Compound; Space group; Case; Method; Remark; Result; lab value
CuSnAl2S5; P3m1; at 2 GPa; rev-vdW-DF2; -; "unit cell dimension a 3.551 Å; c 14.68 Å; density 4.107 g/cm3; average nearest-neighbor distance 2.436 Å; smallest first-neighbour distance of aluminum 2.328 Å; maximum distance from Al to its first-shell neighbors 2.597 Å"; -
Al4HfZrC5; R3m; +3% biaxial strain in the (0001) plane; r2SCAN; -; "unit cell dimension a 3.428 Å; c 40.42 Å; density 5.301 g/cm3; average nearest-neighbor distance 2.109 Å; smallest first-neighbour distance of zirconium 2.398 Å; maximum distance from Zr to its first-shell neighbors 2.408 Å"; -
SiGe; C2/m; +1.5% biaxial strain in the (100) plane; PBE; -; "unit cell dimension a 13.13 Å; b 4.029 Å; c 11.39 Å; density 3.697 g/cm3; average nearest-neighbor distance 2.414 Å; smallest first-neighbour distance of silicon 2.377 Å"; -
HfNbO4; P-4m2, tetragonal; -; PBEsol; -; "unit cell dimension a 3.542 Å; c 5.038 Å; density 8.809 g/cm3; average nearest-neighbor distance 2.048 Å"; -
InGaAl4As6; C222, orthorhombic; -; r2SCAN; -; "unit cell dimension a 5.750 Å; b 17.19 Å; c 5.751 Å; density 4.335 g/cm3; average nearest-neighbor distance 2.473 Å; smallest first-neighbour distance of indium 2.609 Å"; -
BiO2; P42/mnm; -; r2SCAN; -; "unit cell dimension a 5.111 Å; c 3.540 Å; density 8.657 g/cm3; average nearest-neighbor distance 2.224 Å"; -
BaMg2P2; P-3m1, trigonal; -; PBE; -; "unit cell dimension a 4.388 Å; c 7.609 Å; density 3.245 g/cm3; average nearest-neighbor distance 2.770 Å"; a = 4.367 Å (powder, Guinier X-ray diffraction)
Fe8SiGe3; P-6m2; at 2.5 GPa; PBEsol; -; "unit cell dimension a 4.016 Å; c 9.731 Å; density 8.462 g/cm3; average nearest-neighbor distance 2.348 Å; d_avg (Fe site to first-shell neighbours) 2.553 Å"; -
AgCrSSe; R3m, rhombohedral; [0001] axis strained uniaxially by +0.5%; PBEsol; -; "unit cell dimension a 3.574 Å; c 20.47 Å; density 5.962 g/cm3; average nearest-neighbor distance 2.416 Å; smallest first-neighbour distance of silver 2.389 Å; maximum distance from Ag to its first-shell neighbors 2.389 Å"; -
CuAu-ordered Ga2PAs; -; [001] axis strained uniaxially by +1%; PBEsol; -; "unit cell dimension a 3.911 Å; c 5.601 Å; density 4.756 g/cm3; average nearest-neighbor distance 2.391 Å; smallest first-neighbour distance of gallium 2.376 Å; maximum distance from Ga to its first-shell neighbors 2.435 Å"; -
RbSrLaTeO6; F-43m, cubic; +1.6% (111) biaxial strain; PBE; doubtful: the cells may differ in a second way, such as a distortion that only some of them made, so their differences needn't come from the stated change; "unit cell dimension a 8.667 Å; density 5.468 g/cm3; average nearest-neighbor distance 2.185 Å; smallest first-neighbour distance of oxygen 1.955 Å; maximum distance from O to its first-shell neighbors 1.974 Å; strain along the (111) plane normal -1.685 %"; -
Mo4S3Se4Te; Pm, monoclinic; -; PBE+D3(BJ); -; "unit cell dimension a 5.627 Å; b 3.255 Å; c 12.62 Å; density 6.632 g/cm3; average nearest-neighbor distance 2.469 Å; lattice parameter β (conventional cell) 90.64 degrees"; -